Task: estimate the GGA-PBE result for a neutral Si-on-Pb antisite in CaNi4PbSi2 [P-6m2] (32-atom cell, from the pure elements) (remark: doubtful: it includes the strain energy of another functional's geometry).
Answer: formation energy -0.50 eV

When ZrN (Fm-3m) is measured, the Poisson's ratio is 0.25 and the Debye temperature is 515 K (calorimetric, heat capacity).
Task: estimate the r2SCAN meta-GGA result for cubic zirconium nitride.
Answer: Poisson's ratio (Hill average) 0.249, longitudinal speed of sound in a polycrystal 8.120 km/s, transverse speed of sound in a polycrystal 4.695 km/s and elastic Debye temperature 676.5 K

Task: estimate the GGA-PBEsol result for K3Ta2NbO9 (potassium tantalum niobium oxide) [P4/mmm, #123].
Answer: calculated widest gap near the Fermi level 1.588 eV and calculated gap between filled and empty levels 1.588 eV

In the lab, AlGaO3 (alloy, R-3c) shows a band gap of 6.45 eV (film, XPS energy-loss onset).
Task: estimate the rVV10 result for the neutral oxygen vacancy (VO) (4-fold site) in AlGaO3 (aluminum gallium oxide) [P-1, #2] (cell size N_atoms = 30).
Answer: calculated widest gap near the Fermi level 2.944 eV and calculated gap between filled and empty levels 2.944 eV